{"compound": "Mg3SSe2", "space_group": "P3m1, no. 156", "system": "(11-20) facet, 8.3 Å thick film", "method": "HSE06@PBE", "calculated direct band gap [eV]": 3.789}
{"compound": "HP3-silicon(IV) sulfide", "system": "(110) facet, 13.3 Å thick film", "method": "DFT-PBEsol", "electron affinity χ [eV]": 4.34}
{"compound": "GaAlAsSb", "space_group": "P3m1", "system": "(11-20) surface, 4.2 Å film", "method": "PBE+D3(BJ)", "ionization energy [eV]": 5.25}
{"compound": "CuCrS2", "space_group": "R3m", "system": "(11-20) surface, 5.2 Å film", "method": "DFT-r2SCAN", "work function Φ [eV]": 5.21}
{"compound": "TaNbMoP3", "space_group": "R3, no. 146", "method": "DFT-PBEsol", "density of states N(E) averaged over approximately EF ± 0.4 eV [states/eV per atom]": 0.376}
{"compound": "Au2In3Sn", "space_group": "R3m", "method": "PET-OMAD-S (machine-learned potential)", "remark": "without LO-TO splitting", "maximum zone-center phonon frequency (no LO-TO splitting) [cm-1]": 131}
{"compound": "double perovskite La2CoRuO6", "system": "(010) facet, 8.6 Å thick film", "method": "DFT-PBE", "density of states N(E) averaged over approximately EF ± 0.2 eV [states/eV per atom]": 0.537, "near-EF spin polarization [%]": -91.90}
{"compound": "ordered Si0.5Ge0.5", "space_group": "Cm, no. 8", "system": "Bi_Ge (site 2 of 7), sublattice concentration 1/21", "method": "DFT-PBE", "lattice parameter a [Å]": 6.922, "b-axis lattice constant [Å]": 3.984, "cell parameter along the c axis [Å]": 22.94, "doped-site bond distance d_avg, averaged over the 4 nearest neighbours [Å]": 2.703, "atomic volume change ΔΩ/Ω0 [%]": 1.758}
{"compound": "ordered Mg0.75Cd0.125Zn0.125O", "space_group": "P2/m, no. 10", "method": "DFT-r2SCAN", "lattice parameter a [Å]": 5.240, "b-axis lattice constant [Å]": 3.018, "cell parameter along the c axis [Å]": 10.09, "interaxial angle β in the conventional cell [deg]": 99.82}
{"compound": "ordered W0.75Mo0.25Se2", "space_group": "Pmm2, no. 25", "system": "S_Se (site 1 of 4), sublattice concentration 1/16", "method": "PBE0@PBE", "calculated largest gap near EF [eV]": 1.934, "calculated E_gap (HOMO-LUMO) [eV]": 1.934}
{"compound": "ordered Ge1.5Si1.5N4", "space_group": "P-6, no. 174", "system": "Si_Ge (q = 0), pure-element reservoirs, 28-atom supercell", "method": "PBEsol+D3", "remark": "doubtful: it includes the strain energy of another functional's geometry", "formation energy E_f [eV]": -2.73}
{"compound": "ordered CuHg0.5Zn0.5", "space_group": "Pmmm, no. 47", "system": "(110) facet, 8.6 Å thick film", "method": "PW91", "density of states N(E) averaged over approximately EF ± 0.2 eV [states/eV per atom]": 0.334}
{"compound": "ordered Na0.5Li0.5Ba3N", "space_group": "P-6m2, no. 187", "method": "PET-OMAD-S (machine-learned potential)", "enthalpy of formation [eV per atom]": -0.31}
{"compound": "c-elemental silicon", "system": "(001) facet, 13.7 Å film with H-terminated surfaces", "method": "DFT-r2SCAN", "ionization energy [eV]": 5.08}
{"compound": "TaWSe4", "system": "V_Ta (q = 0) in a sheet, pure-element reservoirs, 36-atom supercell", "method": "DFT-PBE", "formation energy E_f [eV]": 5.23}
{"compound": "Sr3HfTi2O9", "space_group": "P-3m1, no. 164", "method": "DFT-PBE", "atomic volume [Å³/atom]": 12.9}
{"compound": "omega-phase titanium", "method": "DFT-PBEsol", "lattice parameter a [Å]": 4.515, "cell parameter along the c axis [Å]": 2.799, "mass per unit volume [g cm⁻³]": 4.825, "mean NN distance [Å]": 2.671, "closest atom–atom distance [Å]": 2.607, "experiment": "a = 4.625, c = 2.813 Å (ω, hP2, metastable, decompressed); Ti (P63/mmc): density 4.5 g/cm³ (wire)"}
{"compound": "ordered In0.5Ga0.5Se0.5Te0.5", "space_group": "R3m, no. 160", "system": "freestanding sheet, thickness of 3 layers", "method": "PBE+D3(BJ)", "remark": "doubtful", "ionization energy [eV]": 4.44}
{"compound": "Ti2VMoN2", "space_group": "Imm2, no. 44", "system": "(100) facet, 6.0 Å thick film", "method": "DFT-r2SCAN", "surface energy σ [J m-2]": 2.04}
{"compound": "ordered Cd0.75Zn0.25S", "space_group": "Pmm2, no. 25", "method": "Stillinger-Weber (force field)", "bulk modulus K [GPa]": 63}
{"compound": "HfSSe", "space_group": "C2/m, no. 12", "system": "freestanding sheet, thickness of 3 layers", "method": "PET-MAD-S 1.6+D3(BJ) (machine-learned potential)", "energy of cleavage [J m-2]": 0.34}
{"compound": "MgZnHgTe3", "space_group": "Imm2, no. 44", "method": "DFT-PBEsol", "atomic volume [Å³/atom]": 31.8}
{"compound": "ordered Ba1.5Sr0.5S3", "space_group": "Imm2, no. 44", "method": "WC", "remark": "doubtful: it includes the strain energy of another functional's geometry", "excess enthalpy over a mechanical mixture of I41md Ba2S3 and I41md Sr2S3 [meV/atom]": 4.411}
{"compound": "Ba2LaNbO6", "space_group": "C2/m, no. 12", "system": "(010) facet, 12.1 Å thick film", "method": "DFT-PBE", "remark": "doubtful: it includes the strain energy of another functional's geometry", "surface energy σ [J m-2]": 1.00}
{"compound": "MoReSe4", "space_group": "Cm", "system": "sheet, 2 layers", "method": "PBE+D3(BJ)", "work function Φ [eV]": 4.17}
{"compound": "SnGe4Si", "space_group": "P3m1", "system": "As substituting for Ge (site 7 of 8), 1 in 24", "method": "SevenNet-0+D3(BJ) (machine-learned potential)", "ΔE_sub [eV]": 0.26}
{"compound": "α-CdSO4", "space_group": "Pmn21", "system": "(100) surface, 13.1 Å film", "method": "DFT-PBE", "mean NN distance [Å]": 1.621, "extent of the slab's atomic coordinates along the surface normal [Å]": 12.21, "closest atom–atom distance [Å]": 1.483}
{"compound": "hcp yttrium", "system": "(10-11) facet, 10.9 Å thick film", "method": "MEAM (force field)", "surface energy σ [J m-2]": 1.74}
{"compound": "Hf2MoWO10", "space_group": "Cm", "method": "DFT-PBEsol", "lattice parameter a [Å]": 7.803, "b-axis lattice constant [Å]": 7.543, "cell parameter along the c axis [Å]": 7.073}
{"compound": "CaMnBi2", "space_group": "P4/nmm, no. 129", "method": "DFT-PBEsol", "remark": "not the ground state", "density of states N(E) averaged over approximately EF ± 0.2 eV [states/eV per atom]": 0.641, "near-EF spin polarization [%]": -10.58, "largest single-site spin moment (m_max) [μ_B]": 3.548, "experiment": "ordered moment 3.68 μB (single crystal, for Mn, 50 K, single-crystal neutron diffraction)"}
{"compound": "InSbTe3", "space_group": "R3m, no. 160", "system": "Sb_i (q = 0), supercell of 35 atoms", "method": "PBE+D3(BJ)", "density of states N(E) averaged over approximately EF ± 0.4 eV [states/eV per atom]": 0.329}
{"compound": "GeSi5", "space_group": "Imm2, no. 44", "system": "Mg_Si (next to 2 Ge and 2 Si), sublattice concentration 1/25", "method": "DFT-PBEsol", "remark": "doubtful: the moment doesn't fit the electron count, so bands are partly filled on this k-mesh", "total spin moment ms of the cell [μ_B]": 0.527, "largest single-site spin moment (m_max) [μ_B]": 0.062}